At the DFT-PBE level, N$_{O}$ (2-fold site) in lanthanum copper indium oxide LaCu$_{2}$InO$_{4}$ (C2/m) (+2% biaxial strain in the (001) plane (indexed on the ordered cell), 6.25% N doping) shows a cell parameter a of 11.92 Å, a b of 3.716 Å, a length of lattice vector c of 6.142 Å, a mean nearest-neighbor distance d$_{NN}$ of the dopant site of 1.784 Å and a lattice volume change on a per-atom basis of -0.030 %. At the DFT-PBEsol level, fcc Zn shows an average volume per atom of 14.0 A^3/atom. Experimentally, Zn (P63/mmc) has a volume of 15.21 Å³/atom (diffraction). According to PBE0, Pb substituting for Ag in RbAgO (I4/mmm) (1 in 12) (remark: doubtful) has a total spin magnetic moment of the cell of 1 μB. At the revTPSS level, the (11$\bar{2}$0) surface of ordered Si$_{0.5}$Ge$_{0.5}$ (P$\bar{3}$m1) (11.9-Å-thick slab passivated with hydrogen) shows an ionization potential (IP) of 4.52 eV. At the DFT-PBEsol level, Ag$_{Au}$ in LaAu intermetallic (Cmcm) (biaxial ε$_{∥}$ = -0.5% on (001), doping level 1/12) shows a cell parameter a of 3.912 Å, a b of 11.31 Å, a length of lattice vector c of 4.798 Å, an avg. dopant–NN distance (9 neighbors) of 3.151 Å and a lattice volume change on a per-atom basis of 0.222 %. At the DFT-PBE level, Nb (Im-3m) shows an average volume per atom of 18.0 A^3/atom. Experimentally, it has a volume of 18.07 Å³/atom (diffraction). At the PBE+D3 level, Al₆As₈GaIn (No. 44) (remark: doubtful: it includes the strain energy of another functional's geometry) shows a formation energy of -0.42 eV atom⁻¹. At the DFT-PBE level, a neutral O vacancy (site 4 of 6) in Mg3CdZn4O8 (Pm) (32-atom cell) shows a computed maximum bandgap in the neighbourhood of the Fermi energy of 1.876 eV and a computed highest occupied to lowest unoccupied eigenvalue gap of 1.876 eV. At the MACE-MPA-0 (machine-learned potential) level, the barium zirconium germanide BaZrGe$_{2}$ (Pmn2$_{1}$) shows a shear modulus (VRH average) of 35.16 GPa and a Young's modulus (Voigt–Reuss–Hill average) of 88.14 GPa. At the DFT-PBE level, the (11$\bar{2}$0) surface of C$_{2}$MoSi (R3m) (6.2 Å thin film) shows a work function of 4.55 eV. According to LAK, a neutral Ta-on-Co antisite in TaNbCo4 (F-43m) (24-atom cell) (remark: doubtful) has a total spin magnetic moment of the cell of 26.51 μB. According to DFT (LDA), the (110) surface of zincblende AlAs (6.1 Å thin film) (remark: doubtful: it includes the strain energy of another functional's geometry) has a surface formation energy of 0.94 J/m^2. According to DFT-PBEsol, ordered Ti$_{0.5}$Zr$_{0.5}$N (P4/mmm) has an average DOS within approximately ±0.4 eV of the Fermi level of 0.412 states/eV per atom. According to PET-OMat-S (machine-learned potential), the (110) surface of NiSi2 (Fm-3m) (7.7 Å film) has a surface formation energy of 1.12 J/m^2. At the DFT-PBE level, CMo$_{2}$NTi$_{2}$ (I$\bar{4}$m2) shows a lowest zone-center optical phonon frequency (negative if imaginary) of 124.3 cm⁻¹. According to EAM (force field), TiMoAl$_{4}$ intermetallic (C2/m) (remark: doubtful: it relaxed to a cell whose proportions differ from the given one's by over 8%; without LO-TO splitting) has a top zone-centre optical mode of 293 cm⁻¹.